At the linear response in PBEsol level, hexagonal Pd<sub>2</sub>Ge (P-62m, No. 189) shows a λ of 0.29.
According to linear response in r²SCAN, CrB-type YSi (Cmcm, No. 63) has a λ of 0.26.
According to linear response in r²SCAN, HoPd5As (P4/mmm) has a λ of 0.20.
At the linear response in r²SCAN level, Ge1 N1 Zr2 (P6<sub>3</sub>/mmc, No. 194) shows a λ of 0.66.
According to linear response in PBEsol, Ge2 Y3 (P4/mbm, No. 127) has a λ of 0.67.
At the linear response in PBEsol level, Hf2 N3 Sc1 (P-3m1, No. 164) shows a λ of 0.50.
According to linear response in r²SCAN, CsCl-type LaIn (Pm-3m, No. 221) has a λ of 0.25.
At the linear response in PBEsol level, Zr2Te3 (R-3) shows a λ of 0.47.
At the linear response in r²SCAN level, Al1 Sr2 Zn1 (Amm2, No. 38) (spin-orbit: if heavy) shows a λ of 0.35.
According to linear response in r²SCAN, Nb (Im-3m) has a λ of 1.60. When it is measured, the electron–phonon coupling constant is 1.04 (bcc, tunnelling, proximity electron tunneling spectroscopy).
At the linear response in r²SCAN level, Al4 Co1 La1 (Pmma, No. 51) shows a λ of 0.19.
According to linear response in r²SCAN, Al2 Ge3 La2 (R-3m, No. 166) (spin-orbit: if heavy) has a λ of 0.20.
At the linear response in r²SCAN level, N4 Y1 Zr4 (C2/m, No. 12) (spin-orbit: if heavy) shows a λ of 0.71.
According to linear response in r²SCAN, Sc4BSe3 (R-3m) (spin-orbit: if heavy) has a λ of 0.32.
At the linear response in r²SCAN level, Rh1 Si1 Y2 (Amm2, No. 38) shows a λ of 0.55.
At the linear response in r²SCAN level, N3 Sc1 Zr2 (Immm, No. 71) shows a λ of 0.51.